crystal	space group	system	functional	remark	total magnetic moment per atom [μB per atom]	experiment
Ni₄Ag₄Ge (nickel silver germanide)	I4/mmm	-	HISS	doubtful: it relaxed to a cell whose proportions differ from the given one's by over 8%	0.4	-
intermetallic Mn₂CoAl	F-43m	-	DFT-r2SCAN	doubtful: the run may have ended in a false, metastable or unconverged electronic or spin state	2.0	net moment = 0.482 μB/atom (on a polycrystal)
MnIrCoGe	F-43m	at 12 GPa	DFT-HSE06	-	1.3	-
MnRh2Al3	P4/mmm	-	MS1	-	0.3	-
InGa3VSb5	R3m	-	TASK	-	0.2	-
L12 TiCo₃	Pm-3m	(001) biaxial strain, ε = -0.75%	LDA (VWN)	-	0.0	-
intermetallic Co₂AgGa₂	P-3m1	-	PBEsol+SOC	-	0.1	-
Fe5Co3	R32	-	r2SCAN+rVV10	-	2.4	-
Cs₂Pd₂CoS₄ (cesium palladium cobalt sulfide)	Fmmm	-	PBEsol+SOC	-	0.1	-
ErFe2Si2	I4/mmm	-1% biaxial strain in the (001) plane	DFT-r2SCAN	doubtful: it relaxed to a cell whose proportions differ from the given one's by over 8%	1.5	-
intermetallic FeCo₂Ga₃	P4/mmm	-	AM05	-	0.0	-
rutile MoO₂	-	-	DFT-HSE06	-	0.7	-
Co₅Al₄Si (cobalt aluminum silicide)	P4/mmm	-	DFT-PBEsol	-	0.1	-
NaLi₂MoF₆ (sodium lithium molybdenum fluoride)	R-3	+3% strain along [0001], no Poisson relaxation	TASK	-	0.3	-
intermetallic CaLaCoGa	F-43m	-	DFT-r2SCAN	not the ground state	0.3	-
intermetallic EuCa₂Zn₂	Cmmm	-	DFT-HSE06	-	1.5	-
Cu3Au-type MnNi₃	-	-	rSCAN	-	1.4	saturation moment per atom = 1.02 μB (atomically ordered)
HfCo2Al	I4/mmm	-	HSEsol	-	0.2	HfCo2Al (Fm-3m): saturation moment per atom = 0.205 μB
1T-VSe₂	P-3m1	-	DFT-HSE06	-	0.3	-
NaFeO₆Br	P312	-	TASK	-	0.2	-
intermetallic Co₄Rh	I4/m	(001) biaxial strain, ε = -1%	DFT-HSE06	-	1.8	-
CuScBiCrO₆	Cm	-	DFT-HSE06	-	0.3	-
intermetallic FeMn	Pm-3m	-	DFT-HSE06	-	3.6	-
Cd₂MnS₃ (cadmium manganese sulfide)	P6₃mc	(11-20) biaxial strain, ε = +1%	PBE0	not the ground state	0.8	-